Simulation summary

formula	symmetry	system	lab value	theory	remark	result
tetragonal WSi₂	-	neutral vacant silicon site, 27-atom cell	-	GGA-PBEsol	-	mean outward shift of the defect site's first shell of neighbours -0.015 Å; largest shift of a host atom 0.136 Å
Sc₂AlN₃	-	(10-10)-oriented film, about 8 Å thick ({211} on the underlying cubic axes), with Ga for the outermost Sc	-	GGA-PBE	doubtful: the gap is so narrow that the bands may be crossed or inverted	theoretical band gap 0.1 eV
MgCdZn2O4	Amm2	Ag substituting for Cd, 1 in 4	-	LDA	doubtful: it includes the strain energy of another functional's geometry	substitution energy 2.7 eV
AlIn	No. 123	-	-	GGA-PBE	-	theoretical band gap 0.0 eV
HfZrS₂Te₂	No. 6	freestanding sheet, 2 layers	-	PBE+D3(BJ)	-	mean distance to the nearest neighbour 2.650 Å; height between the outermost atoms 9.505 Å; mean spacing of the layers 6.250 Å
Sr2VO4	-	(001) film, about 13 Å thick, with Pb for the outermost Sr	-	LDA	-	net moment 0.1 μB per atom
CrMn₃O₈	No. 166	freestanding sheet, 1 layer	-	PBE+D3(BJ)	-	work function 7.2 eV
TaW2	Fmmm	(001) surface, 20.3 Å film	-	GGA-PBE	-	work function 4.5 eV
orthorhombic GeS	No. 62	freestanding sheet, 3 layers	GeS (orthorhombic layered, Pnma): ionisation energy = 5.74 eV (XPS)	HSE06@PBE	-	ionization potential 5.3 eV
Bi₂Te₃	No. 166	neutral bismuth on the tellurium site (6-fold site), 35-atom cell, Te-rich	-	PBE+D3(BJ)	-	defect formation energy 1.8 eV
Co2Si	Pnma	(100) surface, 7.2 Å film	-	r²SCAN	-	net moment 0.7 μB per atom
anatase-type ZrO2	I41/amd	(001) surface, 13.5 Å film	-	PW91	-	ionization potential 6.0 eV
Ti₂SeS(11-20) surface	No. 187	6.6 Å film	-	r²SCAN	-	density of states within about 0.2 eV of the Fermi level 0.651 states/eV per atom
BC₂N(110) surface	No. 17	12.8 Å film	-	GGA-PBEsol	-	mean distance to the nearest neighbour 1.504 Å; distance between the film's outermost nuclei 11.46 Å; shortest distance between two atoms 1.395 Å
Mg₆CdZnO₈	No. 123	nitrogen substituting for oxygen (next to 6 Mg), 1 in 16	-	GGA-PBEsol	-	substitution energy 5.4 eV
Mn₂SnMoO₇	No. 8	-	-	LDA	-	lattice constant a 6.686 Å; lattice constant b 8.551 Å; lattice constant c 5.298 Å
GaAlN₂	No. 156	oxygen substituting for nitrogen (next to 1 Al and 3 Ga), under +0.5% of biaxial strain in the (0001) plane, 5.56% O	-	GGA-PBEsol	-	lattice constant a 3.162 Å; lattice constant c 5.115 Å; mean distance from the doped site to its 4 nearest neighbours 1.990 Å; change in volume per atom 0.632 %
Mg4GeSiO8	P3m1	Ag substituting for Mg (site 2 of 2), 12.5% Ag	-	GGA-PBE	-	theoretical widest gap near the Fermi level 2.203 eV; theoretical gap between filled and empty levels 0.000 eV
HfSn₂Te₃Se₃	-	freestanding sheet	-	PET-MAD-S 1.6 (machine-learned potential)	-	energy of mixing from HfSn2Se6 and HfSn2Te6 as such sheets -0.343 meV/atom
Cs2AgAuO2	Fmmm	-	-	PBE+D3(BJ)	-	energy of formation -0.9 eV per atom
RhCoNiAl₃	No. 71	neutral vacant cobalt site (site 1 of 2), 24-atom cell	-	GGA-PBEsol	-	mean outward shift of the defect site's first shell of neighbours -0.069 Å; largest shift of a host atom 0.090 Å
NbWTi₂O₈	No. 65	neutral vacant oxygen site (next to 1 Nb and 2 Ti), 24-atom cell, from the pure elements	-	GGA-PBEsol	-	defect formation energy 6.0 eV
ZnCdRh₄O₈	No. 216	-	-	PBEsol+U	doubtful	hole mass (harmonic mean over directions) 2.092 m_e
TaNb₂N₃	No. 187	tungsten substituting for tantalum, 1 in 4	-	GGA-PBEsol	-	lattice constant a 2.926 Å; lattice constant c 8.570 Å; mean distance from the doped site to its 6 nearest neighbours 2.188 Å; change in volume per atom -0.564 %